Calculated properties

LiIO3 in P63, -1% biaxial strain in the (0001) plane; PW91; strain-induced change in total energy 0.954 meV per atom; direction-averaged in-plane stress σ_ip (positive for tension) -1.184 GPa
Sr2Cu3InO7 in Pmmm, orthorhombic, 2 GPa; GGA-PBE; d_max from In to its first coordination shell 2.352 Å; volume change -1.589 %
β-gallium selenide, ε_biax = -2.25% in the (0001) plane; DFT-LDA; calculated minimum direct energy gap 1.124 eV; vs expt.: unstrained GaSe (P63/mmc): smallest direct gap 1.97 eV (powder, diffuse reflectance)
C54 TiSi2 in Fddd, +1.2% biaxial strain in the (001) plane; GGA-PBE; electronic density of states near the Fermi level (within about 0.2 eV) 0.373 states/eV per atom; strain-induced change in total energy 3.926 meV per atom; direction-averaged in-plane stress σ_ip (positive for tension) 3.495 GPa